Simulation summary

With CHGNet 0.3.0 (machine-learned potential), we obtain for fluorite-type MgF₂ a V/N of 10.4 Å³/atom. When MgF2 (P42/mnm) is measured, the volume is 10.88 Å³/atom (diffraction).